Computed values

Q: What does GGA-PBE give for monoclinic NiPt$_3$Ge$_2$Si$_2$ (space group Pm, monoclinic) (+0.8% biaxial strain in the (010) plane)?
A: The unit cell dimension a is 5.674 angstrom, the unit cell dimension b is 3.574 angstrom, the c-axis lattice parameter is 6.102 angstrom, the D$_{calc}$ is 11.35 g/cc, the nearest-neighbor distance averaged over all atoms is 2.416 angstrom and the min. Ge–1NN distance is 2.446 angstrom.

Task: estimate the PBE+U result for monoclinic MnCrCu$_2$O$_4$ (space group C2/c, monoclinic).
Answer: unit cell dimension a 9.768 angstrom, unit cell dimension b 7.529 angstrom, c-axis lattice parameter 6.226 angstrom and conventional unit cell angle β 126.1 °

Q: What does PBE+U give for CaLaCr2O6 (space group Pc)?
A: The unit cell dimension a is 5.453 angstrom, the unit cell dimension b is 5.517 angstrom, the c-axis lattice parameter is 9.449 angstrom and the conventional unit cell angle β is 125.2 °.

Task: estimate the PBE+U result for orthorhombic VCrO$_3$F$_2$ (space group Cmcm, orthorhombic).
Answer: unit cell dimension a 3.113 angstrom, unit cell dimension b 11.93 angstrom and c-axis lattice parameter 11.11 angstrom

Task: estimate the PBE+D3(BJ) result for trigonal Mo$_2$Se$_3$Te (space group P3m1, trigonal) (-0.75% biaxial strain in the (0001) plane).
Answer: unit cell dimension a 3.306 angstrom, c-axis lattice parameter 13.00 angstrom, D$_{calc}$ 7.505 g/cc, nearest-neighbor distance averaged over all atoms 2.558 angstrom, min. Mo–1NN distance 2.523 angstrom and longest Mo–X distance (X = first-shell neighbor) 2.701 angstrom

Q: What does PBE+D3(BJ) give for tetragonal SrBaO$_{20}$ (space group P422, tetragonal)?
A: The unit cell dimension a is 5.729 angstrom, the c-axis lattice parameter is 9.106 angstrom, the D$_{calc}$ is 3.028 g/cc, the nearest-neighbor distance averaged over all atoms is 1.400 angstrom and the longest O–X distance (X = first-shell neighbor) is 1.278 angstrom.

Task: estimate the LDA result for In5AlPSb5 (space group Cm) (-1% uniaxial strain along [100]).
Answer: unit cell dimension a 19.18 angstrom, unit cell dimension b 4.477 angstrom, c-axis lattice parameter 8.948 angstrom, D$_{calc}$ 5.513 g/cc, nearest-neighbor distance averaged over all atoms 2.664 angstrom and min. P–1NN distance 2.548 angstrom

Task: estimate the PBE+U result for orthorhombic OsGdB$_4$ (space group Pbam, orthorhombic).
Answer: unit cell dimension a 6.003 angstrom, unit cell dimension b 11.62 angstrom and c-axis lattice parameter 3.593 angstrom

Task: estimate the GGA-PBE result for tetragonal HgTi$_2$C$_2$ (space group P4mm, tetragonal) (-1.5% uniaxial strain along [110]).
Answer: unit cell dimension a 3.984 angstrom, c-axis lattice parameter 5.372 angstrom, D$_{calc}$ 6.240 g/cc, nearest-neighbor distance averaged over all atoms 2.102 angstrom, min. Hg–1NN distance 2.223 angstrom and longest Hg–X distance (X = first-shell neighbor) 2.223 angstrom

Task: estimate the GGA-PBE result for monoclinic NiPtCo$_2$Fe$_4$ (space group C2/m, monoclinic) (+2% biaxial strain in the (001) plane).
Answer: unit cell dimension a 9.103 angstrom, unit cell dimension b 5.237 angstrom, c-axis lattice parameter 4.397 angstrom, D$_{calc}$ 9.991 g/cc, nearest-neighbor distance averaged over all atoms 2.541 angstrom and min. Co–1NN distance 2.541 angstrom

Task: estimate the GGA-PBE result for monoclinic NiCo$_3$Si$_4$ (space group P2$_1$, monoclinic) (+4.5% biaxial strain in the (100) plane).
Answer: unit cell dimension a 4.309 angstrom, unit cell dimension b 4.659 angstrom, c-axis lattice parameter 9.323 angstrom, D$_{calc}$ 6.172 g/cc, nearest-neighbor distance averaged over all atoms 2.307 angstrom and min. Co–1NN distance 2.298 angstrom

Task: estimate the r²SCAN result for monoclinic Al$_4$Zn$_3$Mg$_3$N$_8$ (space group C2, monoclinic).
Answer: unit cell dimension a 10.75 angstrom, unit cell dimension b 6.781 angstrom, c-axis lattice parameter 5.508 angstrom, D$_{calc}$ 4.045 g/cc, nearest-neighbor distance averaged over all atoms 1.940 angstrom and conventional unit cell angle β 91.46 °

Task: estimate the GGA-PBEsol result for AlGa3O6 (space group Cm) (+1.5% biaxial strain in the (001) plane).
Answer: unit cell dimension a 12.33 angstrom, unit cell dimension b 3.052 angstrom, c-axis lattice parameter 5.729 angstrom, D$_{calc}$ 5.278 g/cc, nearest-neighbor distance averaged over all atoms 1.865 angstrom and min. O–1NN distance 1.835 angstrom

Q: What does GGA-PBE give for tetragonal Ti$_2$HfBa$_3$O$_9$ (space group P4mm, tetragonal) (-3.6% biaxial strain in the (001) plane)?
A: The unit cell dimension a is 3.948 angstrom, the c-axis lattice parameter is 13.60 angstrom, the D$_{calc}$ is 6.504 g/cc, the nearest-neighbor distance averaged over all atoms is 2.099 angstrom, the min. O–1NN distance is 1.790 angstrom and the longest O–X distance (X = first-shell neighbor) is 2.649 angstrom.

Task: estimate the LDA result for tetragonal NiCo$_2$Fe$_2$ (space group I4mm, tetragonal).
Answer: unit cell dimension a 2.394 angstrom, c-axis lattice parameter 17.11 angstrom, D$_{calc}$ 9.761 g/cc and nearest-neighbor distance averaged over all atoms 2.374 angstrom

Task: estimate the GGA-PBE result for orthorhombic Ni$_2$Sr$_3$O$_5$ (space group Immm, orthorhombic).
Answer: unit cell dimension a 3.578 angstrom, unit cell dimension b 3.825 angstrom, c-axis lattice parameter 20.37 angstrom, D$_{calc}$ 5.483 g/cc, nearest-neighbor distance averaged over all atoms 2.115 angstrom and min. Ni–1NN distance 1.912 angstrom

Task: estimate the PBE+U result for Y2CrMnO6 (space group P21/c).
Answer: unit cell dimension a 7.608 angstrom, unit cell dimension b 5.313 angstrom, c-axis lattice parameter 5.702 angstrom and conventional unit cell angle β 90.40 °

Q: What does GGA-PBE give for SrPbZr2O6 (space group Pmm2) (-1.2% uniaxial strain along [010])?
A: The unit cell dimension a is 4.162 angstrom, the unit cell dimension b is 8.249 angstrom, the c-axis lattice parameter is 4.302 angstrom, the D$_{calc}$ is 6.445 g/cc, the nearest-neighbor distance averaged over all atoms is 2.155 angstrom and the min. Pb–1NN distance is 2.519 angstrom.

Q: What does GGA-PBEsol give for Nb$_2$Hg$_2$O$_7$ pyrochlore?
A: The unit cell dimension a is 10.45 angstrom, the D$_{calc}$ is 8.128 g/cc, the nearest-neighbor distance averaged over all atoms is 2.050 angstrom, the min. Nb–1NN distance is 1.970 angstrom and the longest Nb–X distance (X = first-shell neighbor) is 1.970 angstrom.

Q: What does GGA-PBE give for tetragonal TiZrHf$_2$O$_8$ (space group P-42m, tetragonal) (-4.5% biaxial strain in the (001) plane)?
A: The unit cell dimension a is 4.850 angstrom, the c-axis lattice parameter is 5.317 angstrom, the D$_{calc}$ is 8.284 g/cc, the nearest-neighbor distance averaged over all atoms is 1.957 angstrom, the min. O–1NN distance is 1.853 angstrom and the longest O–X distance (X = first-shell neighbor) is 2.219 angstrom.

Task: estimate the r²SCAN result for tetragonal ZrHf$_4$N$_5$ (space group I4/mmm, tetragonal) (-2% biaxial strain in the (001) plane).
Answer: unit cell dimension a 3.134 angstrom, c-axis lattice parameter 22.89 angstrom, D$_{calc}$ 12.93 g/cc, nearest-neighbor distance averaged over all atoms 2.217 angstrom, min. Hf–1NN distance 2.217 angstrom and longest Hf–X distance (X = first-shell neighbor) 2.295 angstrom

Task: estimate the GGA-PBE result for cubic Co$_4$CdCaO$_8$ (space group F-43m, cubic).
Answer: unit cell dimension a 8.456 angstrom, D$_{calc}$ 5.671 g/cc, nearest-neighbor distance averaged over all atoms 1.972 angstrom, min. Cd–1NN distance 2.144 angstrom and longest Cd–X distance (X = first-shell neighbor) 2.144 angstrom

Q: What does GGA-PBEsol give for rhombohedral NiCo$_3$Si$_8$ (space group R-3m, rhombohedral)?
A: The unit cell dimension a is 3.762 angstrom, the c-axis lattice parameter is 36.93 angstrom, the D$_{calc}$ is 5.065 g/cc and the nearest-neighbor distance averaged over all atoms is 2.283 angstrom.

Task: estimate the GGA-PBEsol result for alpha-cobalt metal (space group P6$_3$/mmc, hexagonal).
Answer: unit cell dimension a 2.454 angstrom, c-axis lattice parameter 3.961 angstrom, D$_{calc}$ 9.472 g/cc, nearest-neighbor distance averaged over all atoms 2.435 angstrom, min. Co–1NN distance 2.435 angstrom and longest Co–X distance (X = first-shell neighbor) 2.454 angstrom
In experiments on it, a = 2.507, c = 4.069 Å (ε (hexagonal)) and the density is 8800 kg/m³ (ε, hexagonal).

Task: estimate the rVV10 result for trigonal GeBiSb$_3$S$_7$ (space group P3m1, trigonal).
Answer: unit cell dimension a 3.983 angstrom, c-axis lattice parameter 21.67 angstrom, D$_{calc}$ 4.861 g/cc, nearest-neighbor distance averaged over all atoms 2.751 angstrom, min. Sb–1NN distance 2.705 angstrom and longest Sb–X distance (X = first-shell neighbor) 2.958 angstrom

Q: What does r²SCAN give for orthorhombic Li$_5$PS$_4$Cl$_2$ (space group Amm2, orthorhombic) (+1.5% uniaxial strain along [010])?
A: The unit cell dimension a is 7.149 angstrom, the unit cell dimension b is 10.52 angstrom, the c-axis lattice parameter is 5.908 angstrom, the D$_{calc}$ is 1.979 g/cc, the nearest-neighbor distance averaged over all atoms is 2.220 angstrom and the min. Li–1NN distance is 2.308 angstrom.

Task: estimate the GGA-PBE result for hexagonal Ni$_3$La$_7$ (space group P6$_3$mc, hexagonal).
Answer: unit cell dimension a 10.11 angstrom, c-axis lattice parameter 6.486 angstrom, D$_{calc}$ 6.649 g/cc and nearest-neighbor distance averaged over all atoms 2.880 angstrom
Experimentally, it has a = 10.14, c = 6.475 Å (diffraction).

Q: What does PBE+U give for Tl5VF8 (space group R-3m)?
A: The unit cell dimension a is 7.720 angstrom and the c-axis lattice parameter is 18.90 angstrom.

Task: estimate the r²SCAN result for MgZn3P2S (space group P4/mmm).
Answer: unit cell dimension a 5.159 angstrom, c-axis lattice parameter 4.905 angstrom, D$_{calc}$ 4.001 g/cc and nearest-neighbor distance averaged over all atoms 2.471 angstrom

Q: What does GGA-PBE give for rhombohedral Ca$_3$SiGe$_5$ (space group R3, rhombohedral) (-1.6% biaxial strain in the (0001) plane)?
A: The unit cell dimension a is 6.872 angstrom, the c-axis lattice parameter is 15.17 angstrom, the D$_{calc}$ is 4.107 g/cc, the nearest-neighbor distance averaged over all atoms is 2.672 angstrom, the min. Ge–1NN distance is 2.465 angstrom and the longest Ge–X distance (X = first-shell neighbor) is 2.543 angstrom.

Q: What does GGA-PBE give for trigonal Fe$_8$MoW$_3$ (space group P3m1, trigonal) (remark: doubtful)?
A: The unit cell dimension a is 4.665 angstrom, the c-axis lattice parameter is 7.779 angstrom, the D$_{calc}$ is 12.39 g/cc, the nearest-neighbor distance averaged over all atoms is 2.444 angstrom, the min. Fe–1NN distance is 2.276 angstrom and the longest Fe–X distance (X = first-shell neighbor) is 2.388 angstrom.

Task: estimate the LDA result for rhombohedral InAlN$_2$ (space group R-3m, rhombohedral) (+1.5% uniaxial strain along [0001]).
Answer: unit cell dimension a 3.046 angstrom, c-axis lattice parameter 15.39 angstrom, D$_{calc}$ 6.841 g/cc, nearest-neighbor distance averaged over all atoms 2.131 angstrom, min. Al–1NN distance 2.080 angstrom and longest Al–X distance (X = first-shell neighbor) 2.080 angstrom